Crystal  Symmetry  System  measured  Functional  Remark  Result
ordered CdS0.5Se0.5  P3m1  under 1 GPa  -  r²SCAN  -  atomic volume 27 Å³/atom
Pb3Si3N8  Pm  -  -  PET-MAD-S 1.6 (machine-learned potential)  without LO-TO splitting  highest-frequency Γ mode without LO–TO splitting 1009 cm⁻¹
ordered Hf0.5Ti0.5SSe  -  freestanding sheet, +0.8% uniaxial strain along the shortest lattice vector  -  GGA-PBE  -  VBM depth below vacuum 5.5 eV
ordered GeS0.25Se0.75  Pm  +3.6% axial strain along [100] at fixed cross-section  -  LDA  -  calculated min. direct gap 0.956 eV
Tl2Y2S3O  Pm  -  -  GGA-PBE  doubtful  me* 0.67 m_0
AgCu5Sn2  Amm2  -  -  LAK  doubtful: it includes the strain energy of another functional's geometry  E_form 0.1 eV/atom
ordered ZnS0.5Te0.5  R3m  -  -  GGA-PBEsol  -  cell parameter a 4.047 Å; c-axis lattice parameter 19.86 Å; mass per unit volume 5.137 g/cm^3; average nearest-neighbor distance ⟨dNN⟩ 2.400 Å; smallest first-neighbour distance of zinc 2.309 Å; longest Zn–X distance (X = first-shell neighbor) 2.623 Å
TaNbCN  P3m1  -  -  LAK  -  electronic DOS in a window of about ±0.2 eV centered on the Fermi energy 0.533 states/eV per atom; mean Fermi velocity ⟨vF⟩ 4.018 10⁵ m/s
Mn4Co11Ge5  R-3m  -  -  GGA-PBE  -  atomic volume 12 Å³/atom
Ta2O5 (tantalum pentoxide)  Cmmm  -2% [010] uniaxial strain  unstrained Ta2O5 (Amm2): band gap = 4.0 eV (powder, diffuse reflectance)  PBE0+D3(BJ)  -  calculated min. direct gap 4.813 eV
Ru2MnPt3Ni2  Cmmm  -  -  PET-OMat-S (machine-learned potential)  -  atomic volume 14 Å³/atom
Al2O3 (alumina)  R-3  under biaxial strain of -3% in the (0001) plane  unstrained Al2O3 (phase not stated): band gap = 8.8 eV (direct)  HSE  -  calculated bandgap 8.1 eV
Ge2N2O  Cmc21  +2.4% [001] uniaxial strain  -  GGA-PBE  -  me* 0.31 m_0
NaF (sodium fluoride)  P63/mmc  -  NaF (Fm-3m): formation enthalpy = -574 kJ/mol (298 K)  LDA  -  E_form -2.8 eV/atom
corundum vanadium sesquioxide  R-3c  lattice fixed to that of Cr2O3  -  LDA  -  net magnetic moment μ 0.0 μB/atom
ThPt3  Pm-3m  -  -  r2SCAN+SOC  -  electronic DOS in a window of about ±0.2 eV centered on the Fermi energy 0.606 states/eV per atom; mean Fermi velocity ⟨vF⟩ 1.727 10⁵ m/s